Simulation summary

| Crystal | Space group | System | Method | Remark | Computed Eg [eV] | lab value |
|---|---|---|---|---|---|---|
| Ca-Pd-Ag compound Ca3Pd2Ag | P4/mmm | (110) surface, film thickness 5.0 Å | HISS | - | 0.00 | - |
| magnesium lead sulfide MgPbS2 | C2/m | (100) surface, film thickness 22.5 Å | HSE06 | - | 1.91 | - |
| Sc-Au-In compound Sc5Au4In | P4/mmm | (101) surface, film thickness 13.2 Å | PBEsol | - | 0.00 | - |
| Sr3SiO | Imma | - | HSE06 | - | 0.56 | Sr3SiO (Pnma): optical gap 0.84 eV (from a Tauc plot for a direct gap, at room temperature, by diffuse reflectance, on a pressed powder) |
| Li4Sr2AsPH2 | Amm2 | - | DD-RSH-CAM | - | 2.21 | - |
| Ti-W-Cu-Al compound Ti2WCu4Al | P21/m | (010) surface, film thickness 5.0 Å | PBEsol | - | 0.00 | - |
| C14N2H6SeS | P1 | - | DD-RSH-CAM | - | 2.65 | - |
| Ta-Pd-Au compound Ta2Pd4Au3 | C2/m | (001) surface, film thickness 16.3 Å | HSEsol | - | 0.00 | - |
| Y-Ag-Mg-Ga compound Y2Ag2Mg2Ga | Cm | - | LDA | - | 0.00 | - |
| In2Al3GaP4As2 | C2 | - | r2SCAN+SOC | - | 1.69 | - |
| MgYCu2 | Fm-3m | (110) surface, 11.6 Å film | r2SCAN | - | 0.00 | - |
| Ba-Ag-Ga-Sn compound BaAg2GaSn | P4/nmm | (100) surface, film thickness 9.5 Å | HSE06 | - | 0.00 | - |
| La2GeS5 (100) | Pbam | film thickness 7.7 Å | HSE06 | - | 1.43 | - |
| yttrium palladium germanide YPdGe2 | P21/m | (010) surface, film thickness 8.5 Å | PBEsol | - | 0.00 | - |
| strontium palladium antimonide SrPdSb | - | (11-20) thin film, ≈9-Å-thick layer, indices in the ordered crystal's lattice basis | HSE06 | - | 0.00 | - |
| Pb2SiGeO6 | Fm-3m | - | vdW-DF | - | 0.00 | - |
| La-Y-In compound La5YIn6 | Immm | (001) surface, film thickness 8.2 Å | r2SCAN+D3(BJ)+SOC | - | 0.00 | - |
| barium gold germanide BaAu6Ge | R-3m | - | WC | - | 0.00 | - |
| Rb2KOCl (100) | Cmcm | film thickness 8.2 Å | AM05 | doubtful: the pseudopotential, basis or grid may have caused an error | 0.77 | - |
| TaNbMoMn | P4mm | (110) surface, 8.8 Å film | HSE06 | - | 0.00 | - |
| Cu-Pd-Co-Pt compound Cu2PdCo4Pt | P4/mmm | - | r2SCAN | - | 0.00 | - |
| tungsten vanadium oxide WVO4 | P-421m | - | HISS | - | 0.00 | - |
| Mn-Ir-Ni compound MnIr2Ni6 | P-1 | - | HSE06 | not the ground state | 0.00 | - |
| Ba2Au5Sb2As | P-4m2 | - | HSE06 | - | 0.00 | - |